Calculations on BiCuO3 [Pnma] with r2SCAN yield a pressure coefficient dω/dp of the highest optical phonon of 7.7 cm-1/GPa, a Grüneisen constant of the highest-frequency vibration of 0.48, a lowest mode Grüneisen constant from 50 cm-1 upwards of -0.6 and a bulk modulus of elasticity of 43 GPa.
Calculations on GaTi4N3 [P63/mmc] with r2SCAN yield a pressure coefficient dω/dp of the highest optical phonon of 3.7 cm-1/GPa, a Grüneisen constant of the highest-frequency vibration of 1.32, a lowest mode Grüneisen constant from 50 cm-1 upwards of 1.23 and a bulk modulus of elasticity of 216 GPa.
Calculations on MgB [R-3m] with r2SCAN+rVV10 (remark: In frozen waves, with the same functional and other k-points, the mode nearest to the one at 530 cm⁻¹ lies at 558, so that frequency is doubtful) yield a pressure coefficient dω/dp of the highest optical phonon of 3.8 cm-1/GPa, a Grüneisen constant of the highest-frequency vibration of 0.56, a lowest mode Grüneisen constant from 50 cm-1 upwards of 0.56 and a bulk modulus of elasticity of 94 GPa.
With r2SCAN+U, we obtain for Ti2VO6 [Pnnm] a pressure coefficient dω/dp of the highest optical phonon of 4.8 cm-1/GPa, a Grüneisen constant of the highest-frequency vibration of 0.90, a lowest mode Grüneisen constant from 50 cm-1 upwards of -0.09 and a bulk modulus of elasticity of 153 GPa.
Calculations on Ir7Sc4Si6 [Im-3m] with r2SCAN yield a pressure coefficient dω/dp of the highest optical phonon of 3.7 cm-1/GPa, a Grüneisen constant of the highest-frequency vibration of 1.87, a lowest mode Grüneisen constant from 50 cm-1 upwards of 1.26 and a bulk modulus of elasticity of 203 GPa.
Calculations on lanthanum hafnium oxide (La2Hf2O7) [Cmc2_1] with r2SCAN yield a pressure coefficient dω/dp of the highest optical phonon of 3.9 cm-1/GPa, a Grüneisen constant of the highest-frequency vibration of 0.53 and a bulk modulus of elasticity of 106 GPa.
With r2SCAN, we obtain for AuCu3-type Pd3Mg a pressure coefficient dω/dp of the highest optical phonon of 3.9 cm-1/GPa, a Grüneisen constant of the highest-frequency vibration of 2.22, a lowest mode Grüneisen constant from 50 cm-1 upwards of 2.1 and a bulk modulus of elasticity of 143 GPa.
Calculations on Ba2YAuO6 [Fm-3m] with r2SCAN yield a pressure coefficient dω/dp of the highest optical phonon of 8.0 cm-1/GPa, a Grüneisen constant of the highest-frequency vibration of 1.55, a lowest mode Grüneisen constant from 50 cm-1 upwards of 0.0 and a bulk modulus of elasticity of 142 GPa.
Calculations on monoclinic TaBiBa2O6 with r2SCAN yield a pressure coefficient dω/dp of the highest optical phonon of 6.2 cm-1/GPa, a Grüneisen constant of the highest-frequency vibration of 1.09, a lowest mode Grüneisen constant from 50 cm-1 upwards of -0.03 and a bulk modulus of elasticity of 136 GPa.
With r2SCAN, we obtain for yttrium oxytungstate (Y2WO6) [P2_12_12_1] a pressure coefficient dω/dp of the highest optical phonon of 3.9 cm-1/GPa, a Grüneisen constant of the highest-frequency vibration of 0.69, a lowest mode Grüneisen constant from 50 cm-1 upwards of -0.1 and a bulk modulus of elasticity of 148 GPa.
Calculations on Lu4Ca3O9 [R3] with r2SCAN yield a pressure coefficient dω/dp of the highest optical phonon of 5.8 cm-1/GPa, a Grüneisen constant of the highest-frequency vibration of 1.15, a lowest mode Grüneisen constant from 50 cm-1 upwards of 1.03 and a bulk modulus of elasticity of 134 GPa.
With r2SCAN, we obtain for tungsten digermanide (WGe2) [I4/mmm] a pressure coefficient dω/dp of the highest optical phonon of 2.1 cm-1/GPa, a Grüneisen constant of the highest-frequency vibration of 1.49, a lowest mode Grüneisen constant from 50 cm-1 upwards of 1.49 and a bulk modulus of elasticity of 190 GPa.
Calculations on ordered MgSiAs0.5P1.5 [C2] with r2SCAN yield a pressure coefficient dω/dp of the highest optical phonon of 8.3 cm-1/GPa, a Grüneisen constant of the highest-frequency vibration of 1.31, a lowest mode Grüneisen constant from 50 cm-1 upwards of -1.3 and a bulk modulus of elasticity of 75 GPa.
With r2SCAN+U, we obtain for Ti4Ni15O24 [P-3m1] a pressure coefficient dω/dp of the highest optical phonon of 4.4 cm-1/GPa, a Grüneisen constant of the highest-frequency vibration of 1.08, a lowest mode Grüneisen constant from 50 cm-1 upwards of 0.09 and a bulk modulus of elasticity of 194 GPa.
With r2SCAN+rVV10, we obtain for arsenic(V) sulfide (As2S5) [Fdd2] a pressure coefficient dω/dp of the highest optical phonon of 2.9 cm-1/GPa, a Grüneisen constant of the highest-frequency vibration of 0.05, a lowest mode Grüneisen constant from 50 cm-1 upwards of -0.3 and a bulk modulus of elasticity of 9.5 GPa.
With r2SCAN, we obtain for In5CoCe [P4/mmm] a pressure coefficient dω/dp of the highest optical phonon of 5.9 cm-1/GPa, a Grüneisen constant of the highest-frequency vibration of 2.05, a lowest mode Grüneisen constant from 50 cm-1 upwards of 1.4 and a bulk modulus of elasticity of 65 GPa. When it is measured, the bulk modulus is 78.2 GPa (tetragonal HoCoGa5 type, powder, 295 K, high-pressure x-ray diffraction).
Calculations on Hf3Nb2Ga3 [P63/mcm] with r2SCAN yield a pressure coefficient dω/dp of the highest optical phonon of 3.8 cm-1/GPa, a Grüneisen constant of the highest-frequency vibration of 1.89, a lowest mode Grüneisen constant from 50 cm-1 upwards of 0.6 and a bulk modulus of elasticity of 146 GPa.
Calculations on hexagonal dinickel silicide with r2SCAN yield a pressure coefficient dω/dp of the highest optical phonon of 3.0 cm-1/GPa, a Grüneisen constant of the highest-frequency vibration of 1.62, a lowest mode Grüneisen constant from 50 cm-1 upwards of -0.7 and a bulk modulus of elasticity of 225 GPa. Experiment gives Ni2Si (orthorhombic Pbnm, Pnma) a bulk modulus of 147 GPa (x-ray diffraction).
Calculations on BiSbS3 [Pnma] with r2SCAN+rVV10 yield a pressure coefficient dω/dp of the highest optical phonon of -4.5 cm-1/GPa, a Grüneisen constant of the highest-frequency vibration of -0.40, a lowest mode Grüneisen constant from 50 cm-1 upwards of -1.12 and a bulk modulus of elasticity of 28 GPa.
With r2SCAN, we obtain for NaCsGeF6 [Pbcm] a pressure coefficient dω/dp of the highest optical phonon of 9.5 cm-1/GPa, a Grüneisen constant of the highest-frequency vibration of 0.50, a lowest mode Grüneisen constant from 50 cm-1 upwards of 0.06 and a bulk modulus of elasticity of 33 GPa.
Calculations on lithium yttrium tungstate (LiYW2O8) [P2/c] with r2SCAN yield a pressure coefficient dω/dp of the highest optical phonon of 4.0 cm-1/GPa, a Grüneisen constant of the highest-frequency vibration of 0.36, a lowest mode Grüneisen constant from 50 cm-1 upwards of -2.52 and a bulk modulus of elasticity of 83 GPa.
With r2SCAN, we obtain for ordered TiGe0.25Si0.75 [P2_1/m] a pressure coefficient dω/dp of the highest optical phonon of 4.8 cm-1/GPa, a Grüneisen constant of the highest-frequency vibration of 1.55, a lowest mode Grüneisen constant from 50 cm-1 upwards of 1.2 and a bulk modulus of elasticity of 149 GPa.
Calculations on ordered In0.25Al0.75P [P-43m] with r2SCAN yield a pressure coefficient dω/dp of the highest optical phonon of 7.0 cm-1/GPa, a Grüneisen constant of the highest-frequency vibration of 1.39, a lowest mode Grüneisen constant from 50 cm-1 upwards of -1.2 and a bulk modulus of elasticity of 85 GPa.
With r2SCAN, we obtain for pyrite-type manganese disulfide a pressure coefficient dω/dp of the highest optical phonon of 1.9 cm-1/GPa, a Grüneisen constant of the highest-frequency vibration of 0.26, a lowest mode Grüneisen constant from 50 cm-1 upwards of 0.0 and a bulk modulus of elasticity of 66 GPa. In experiments on it, the bulk modulus is 76 GPa (hauerite, static compression).
Calculations on MnBaAsF [P4/nmm] with r2SCAN yield a pressure coefficient dω/dp of the highest optical phonon of 5.8 cm-1/GPa, a Grüneisen constant of the highest-frequency vibration of 1.14, a lowest mode Grüneisen constant from 50 cm-1 upwards of 0.9 and a bulk modulus of elasticity of 53 GPa.
With r2SCAN, we obtain for Co2Sc3Si3 [Cmcm] a pressure coefficient dω/dp of the highest optical phonon of 4.1 cm-1/GPa, a Grüneisen constant of the highest-frequency vibration of 1.26, a lowest mode Grüneisen constant from 50 cm-1 upwards of 0.1 and a bulk modulus of elasticity of 126 GPa.
With r2SCAN, we obtain for Pd3YS4 [Pm-3n] a pressure coefficient dω/dp of the highest optical phonon of 5.2 cm-1/GPa, a Grüneisen constant of the highest-frequency vibration of 1.63, a lowest mode Grüneisen constant from 50 cm-1 upwards of -0.1 and a bulk modulus of elasticity of 115 GPa.
Calculations on RhCaSr3O6 [R-3c] with r2SCAN yield a pressure coefficient dω/dp of the highest optical phonon of 4.9 cm-1/GPa, a Grüneisen constant of the highest-frequency vibration of 0.94, a lowest mode Grüneisen constant from 50 cm-1 upwards of 0.65 and a bulk modulus of elasticity of 112 GPa.
With r2SCAN, we obtain for Cu2CaO2 [I4_1/amd] a pressure coefficient dω/dp of the highest optical phonon of 5.2 cm-1/GPa, a Grüneisen constant of the highest-frequency vibration of 0.65, a lowest mode Grüneisen constant from 50 cm-1 upwards of -1.3 and a bulk modulus of elasticity of 78 GPa.
With r2SCAN, we obtain for Cd2Yb [P6_3/mmc] a pressure coefficient dω/dp of the highest optical phonon of 7.0 cm-1/GPa, a Grüneisen constant of the highest-frequency vibration of 2.05, a lowest mode Grüneisen constant from 50 cm-1 upwards of 1.4 and a bulk modulus of elasticity of 52 GPa.
Calculations on SrPtB2O6 [R-3] with r2SCAN yield a pressure coefficient dω/dp of the highest optical phonon of 5.9 cm-1/GPa, a Grüneisen constant of the highest-frequency vibration of 0.56, a lowest mode Grüneisen constant from 50 cm-1 upwards of 0.03 and a bulk modulus of elasticity of 121 GPa.
With r2SCAN, we obtain for BC8 silicon a pressure coefficient dω/dp of the highest optical phonon of 7.8 cm-1/GPa, a Grüneisen constant of the highest-frequency vibration of 1.59, a lowest mode Grüneisen constant from 50 cm-1 upwards of -0.94 and a bulk modulus of elasticity of 92 GPa. In the lab, it shows a bulk modulus of 117 GPa (Si-III (bc8), pressure derivative fixed at 5, compression).